DFT results

compound, symmetry, system, method, remark, highest zone-center phonon frequency [cm-1], expt.
cubic WTi, Pm3̄m, uniaxially strained by +2.4% along [111], PBE, without LO-TO splitting, 239, -
trigonal Te, P3121, -1.5% uniaxial strain along [1-100], PBEsol+D4, without LO-TO splitting, 126, unstrained Te (P3221): highest zone-centre phonon 141 cm⁻¹ (Raman at room temperature)
wurtzite GaAs, P63mc, -, PBE, without LO-TO splitting, 258, "GaAs (P63mc): highest zone-centre phonon 267 cm⁻¹ (nanostructure, Raman scattering at room temperature)"
PtNi3Ge2Si2, Pm, -, SevenNet-0 (machine-learned potential), without LO-TO splitting, 371, -
cubic CuLiS, F4̄3m, -, PET-OMAD-S (machine-learned potential), without LO-TO splitting, 387, -
orthorhombic SnPbSSe, Pmm2, "biaxially strained by -2.25% in the (001) plane, cell otherwise fixed", PET-OMat-S (machine-learned potential), without LO-TO splitting, 152, -
PbCuTe2, P4/mmm, -, MACE-MPA-0 (machine-learned potential), without LO-TO splitting, 120, -
tetragonal ordered Ge₂.₅Si₀.₅N₄, I4̄, "[100], [001] shear strain component = +4.5%", PBE, without LO-TO splitting, 855, -